Computed values

Within TM, Au at the Si position (Au_Si) (site 2 of 2) in alpha-trisilicon tetranitride in P31c (1 in every 12 substituted) is found to have a computed largest gap near EF of 1.768 eV and a computed gap between the highest occupied and lowest unoccupied levels of 0.000 eV. In the lab, undoped Si3N4 (P31c) shows an optical gap of 5.6 eV (powder, diffuse reflectance edge). P substituting for O (site 1 of 3) in Sr2SnO4 in P42/ncm (1 in 16) was studied in HSE06, where its computed largest gap near EF equals 1.439 eV, its computed gap between the highest occupied and lowest unoccupied levels equals 0.154 eV, its net spin magnetic moment per cell equals 1 μ_B and its largest local spin magnetic moment μ_spin equals 0.489 μ_B. Experiment gives undoped Sr2SnO4 (Cmce) an optical gap of 4.6 eV (roughly, at an unstated temperature, by optical absorption). ordered Ge0.3125Si0.6875 in P3m1 was studied in HSE06, where its computed largest gap near EF equals 0.850 eV and its computed gap between the highest occupied and lowest unoccupied levels equals 0.850 eV. Within PBE0, Se at the P position (Se_P) in PtCs2P2 in C2/c (1 in every 12 substituted) (remark: doubtful) is found to have a computed largest gap near EF of 1.726 eV. MgSb4Te7 in P-3m1 was studied in HSE06+D3(BJ), where its computed largest gap near EF equals 0.348 eV and its computed gap between the highest occupied and lowest unoccupied levels equals 0.348 eV. S substituting for Sb (site 7 of 7) in In4Al3Sb7 in Cm (1 in 21) was studied in HSE06 (remark: doubtful: the cell, or its vacuum, may be too small for this result), where its computed largest gap near EF equals 0.316 eV. A neutral Na-on-Cd antisite (Na_Cd) in CdNa2Br4 in Cmmm (calculated in a cell of 28 atoms) was studied in PBEsol, where its computed largest gap near EF equals 3.378 eV and its computed gap between the highest occupied and lowest unoccupied levels equals 0.000 eV. Within HLE16, AlAgSiS4 in I-4 is found to have a computed largest gap near EF of 4.040 eV and a computed gap between the highest occupied and lowest unoccupied levels of 4.040 eV. A neutral O-site vacancy (V_O) (site 1 of 3) in Sn3HfO8 in Immm (calculated in a cell of 24 atoms) was studied in mBJ, where its computed largest gap near EF equals 1.691 eV and its computed gap between the highest occupied and lowest unoccupied levels equals 1.691 eV. HfI4 in P-1 was studied in PBEsol, where its computed largest gap near EF equals 2.072 eV and its computed gap between the highest occupied and lowest unoccupied levels equals 2.072 eV. Zr substituting for Cu in chalcopyrite CuGaSe2 in I-42d (1 in 8) was studied in HSE06 (remark: doubtful: the moment doesn't fit the electron count, so bands are partly filled on this k-mesh), where its computed largest gap near EF equals 0.701 eV, its computed gap between the highest occupied and lowest unoccupied levels equals 0.000 eV, its net spin magnetic moment per cell equals 2 μ_B and its largest local spin magnetic moment μ_spin equals 1.066 μ_B. Experiment gives undoped CuGaSe2 (chalcopyrite, I-42d) a band gap of 1.64 eV (direct). Within r2SCAN, Si4C in C2 is found to have a computed largest gap near EF of 0.741 eV and a computed gap between the highest occupied and lowest unoccupied levels of 0.741 eV. Experimentally, Si0.8C0.2 (alloy, amorphous) has a band gap of 2.0 eV (film, plasma-deposited from SiH4 and C2H4).